{"compound": "W2Mo2Se3Te5", "space_group": "P3m1", "system": "+1.6% biaxial strain in the (0001) plane", "method": "rev-vdW-DF2", "cell length a [Å]": 3.503, "cell parameter along the c axis [Å]": 27.15, "crystallographic density Dx [g/cm^3]": 8.258, "avg. NN distance rNN [Å]": 2.670, "minimum distance from W to its nearest neighbors [Å]": 2.730, "longest W–neighbour distance in the first coordination sphere [Å]": 2.732}
{"compound": "monoclinic Bi2Sb2SeTe5", "space_group": "Cm", "method": "PBE+D3(BJ)", "cell length a [Å]": 15.34, "unit-cell parameter b [Å]": 4.225, "cell parameter along the c axis [Å]": 9.545, "crystallographic density Dx [g/cm^3]": 7.417, "avg. NN distance rNN [Å]": 2.902, "∠(a, c) of the conventional cell [deg]": 93.73}
{"compound": "orthorhombic ordered Mg0.5Zn0.5O", "space_group": "Pmn2_1", "system": "under uniaxial strain of -1% in the [010] direction", "method": "GGA-PBE", "cell length a [Å]": 3.315, "unit-cell parameter b [Å]": 5.617, "cell parameter along the c axis [Å]": 5.257, "crystallographic density Dx [g/cm^3]": 4.128, "avg. NN distance rNN [Å]": 1.987, "minimum distance from O to its nearest neighbors [Å]": 1.983}
{"compound": "monoclinic Au2CoF8", "space_group": "P2_1/c", "method": "PBE+U", "cell length a [Å]": 5.618, "unit-cell parameter b [Å]": 5.825, "cell parameter along the c axis [Å]": 11.07, "∠(a, c) of the conventional cell [deg]": 110.1}
{"compound": "monoclinic GaIn4As3Sb2", "space_group": "Cm", "system": "(010)-plane biaxial strain: +0.8%", "method": "GGA-PBEsol", "cell length a [Å]": 14.61, "unit-cell parameter b [Å]": 4.346, "cell parameter along the c axis [Å]": 10.76, "crystallographic density Dx [g/cm^3]": 5.570, "avg. NN distance rNN [Å]": 2.624, "minimum distance from Sb to its nearest neighbors [Å]": 2.668}
{"compound": "trigonal Cd3S2Te", "space_group": "P3m1", "system": "(0001)-plane biaxial strain: -1%", "method": "DFT-LDA", "cell length a [Å]": 4.185, "cell parameter along the c axis [Å]": 10.51, "crystallographic density Dx [g/cm^3]": 5.512, "avg. NN distance rNN [Å]": 2.536, "minimum distance from Te to its nearest neighbors [Å]": 2.711, "longest Te–neighbour distance in the first coordination sphere [Å]": 2.772}
{"compound": "monoclinic ordered Hf0.5Zr0.5O2", "space_group": "Pc", "method": "GGA-PBE", "cell length a [Å]": 5.076, "unit-cell parameter b [Å]": 5.294, "cell parameter along the c axis [Å]": 5.105, "crystallographic density Dx [g/cm^3]": 8.080, "avg. NN distance rNN [Å]": 2.071, "∠(a, c) of the conventional cell [deg]": 90.40}
{"compound": "CsCl-type ruthenium monoaluminide", "system": "under uniaxial strain of +2% in the [111] direction", "method": "GGA-PBE", "cell length a [Å]": 3.013, "crystallographic density Dx [g/cm^3]": 7.774, "avg. NN distance rNN [Å]": 2.595, "minimum distance from Ru to its nearest neighbors [Å]": 2.595, "longest Ru–neighbour distance in the first coordination sphere [Å]": 2.653, "strain averaged over the two transverse directions [%]": -0.486, "expt.": "unstrained RuAl (Pm-3m): a = 2.992 Å (quoted from Fleischer et al.); unstrained RuAl (B2, Pm-3m): density = 7.95 g/cm³"}